Q: What does MS2 give for LiYAuIn [F-43m] (on the lattice of LiYAuAl)?
A: The calculated direct gap Eg,dir is 1.179 eV.

Task: estimate the PBEsol result for CuAl3P2S2 [P-4m2].
Answer: calculated direct gap Eg,dir 1.208 eV

Experimentally, P3N5 (Imm2) has a volume of 9.25 Å³/atom (diffraction).
Q: What does r2SCAN give for γ-P3N5?
A: The V/N is 9 A^3/atom.

Task: estimate the optPBE-vdW result for MoNi3Al2 [P4/mmm].
Answer: V/N 13 A^3/atom

Task: estimate the DSH result for CdInGaSe2Te2 [C2] (uniaxially strained by +2.4% along [001]).
Answer: calculated E_gap 2.0 eV

Q: What does vdW-DF-C09 give for Lu2Hf2O5Se2 [I4/mmm] (with the lattice vectors of La2Hf2O5Se2)?
A: The calculated direct gap Eg,dir is 2.001 eV.

Q: What does r2SCAN give for Ga6P2AsSb3 [P3m1]?
A: The lattice parameter a is 4.128 angstrom, the cell parameter along the c axis is 20.21 angstrom, the calculated density is 5.124 g/cm3 and the average nearest-neighbor distance ⟨dNN⟩ is 2.477 angstrom.

Q: What does vdW-DF3-opt2 give for HfNbF6 [Fm-3m] (remark: doubtful: a missing or small moment may come from starting with too little spin, or none)?
A: The formation energy per atom is -3.0 eV per atom.

Q: What does WC give for SrMgZnIn2 [I-4m2]?
A: The electronic DOS in a window of about ±0.2 eV centered on the Fermi energy is 0.453 states/eV per atom.

Q: What does LAK give for MnPd2Pb [Fm-3m]?
A: The calculated E_gap is 0.0 eV.

Q: What does PET-OMat-S (machine-learned potential) give for isoferroplatinum (FePt3) (ε_biax = +1.6% in the (001) plane, all other strains zero) (remark: not the ground state)?
A: The lowest zone-center optical phonon frequency (negative if imaginary) is 94.34 cm-1.

Task: estimate the PBEsol result for MgZr3Pt2PdAl2 [Amm2].
Answer: V/N 18 A^3/atom